Computed values

CsRbAu$_2$Br$_2$F$_4$ in Cm; HSE; calculated band gap 2.29 eV
Zn$_2$HfSnO$_6$ in R3; r²SCAN; formation energy -2.25 eV per atom
D0a TiCu$_3$, -1.5% uniaxial strain along [100]; HSE12; volume 12.8 Å³ per atom
CaCdSi in F$\bar{4}$3m; PET-MAD-S 1.6+D3(BJ) (machine-learned potential); volume 24.1 Å³ per atom
ScGaAl2N4 in Cmmm, +1.2% uniaxial strain along [100]; PET-OMat-S (machine-learned potential); volume 9.7 Å³ per atom
KC in P$\bar{6}$2m; r²SCAN; volume 23.8 Å³ per atom; vs measured: KC (C2/m): volume = 32.07 Å³/atom (diffraction)
AgGaSi$_5$ in P4/mmm; N12; density of states within about 0.2 eV of the Fermi level 0.344 states/eV per atom
MgTe in F$\bar{4}$3m, +2.4% uniaxial strain along [110], other dimensions held; MACE-MPA-0 (machine-learned potential); energy relative to the unstrained cell 3.148 meV/atom; uniaxial stress, positive in tension 1.190 GPa
LaScSi in P4/nmm; r²SCAN; volume 25.4 Å³ per atom
SrTa$_2$S$_5$O in Cm, +1% uniaxial strain along [001]; r2SCAN+rVV10; volume 22.0 Å³ per atom
Hf4ZrN4 in I4/m; GGA-PBEsol; formation energy -1.73 eV per atom
BaSr$_5$S$_2$Se$_4$ in C2/m; r2SCAN+D3(BJ)+SOC; calculated band gap 2.47 eV
TiGe in Cmcm; LDA (remark: doubtful); mean Fermi velocity 2.588 10⁵ m/s
Ca2AlAsO6 in Fm-3m; AM05; mean electronic relative permittivity 3.922; long-wavelength refractive index (mean over directions) 1.980; birefringence (extraordinary less ordinary index) 0.000
FrCs$_3$I$_4$ in Cmmm; N12; volume 60.5 Å³ per atom
CdZnSe2 in R3m, -1% biaxial strain in the (0001) plane; PBEsol on HSE06 bands with spin–orbit coupling; electron mobility at 300 K (mean over directions) 750.2 cm²/(V s); electron mobility at 300 K (in the strained plane, on average) 735.5 cm²/(V s); electron mobility at 300 K (normal to the strained plane) 779.7 cm²/(V s); hole mobility at 300 K (mean over directions) 75.61 cm²/(V s); hole mobility at 300 K (in the strained plane, on average) 97.71 cm²/(V s); hole mobility at 300 K (normal to the strained plane) 31.41 cm²/(V s)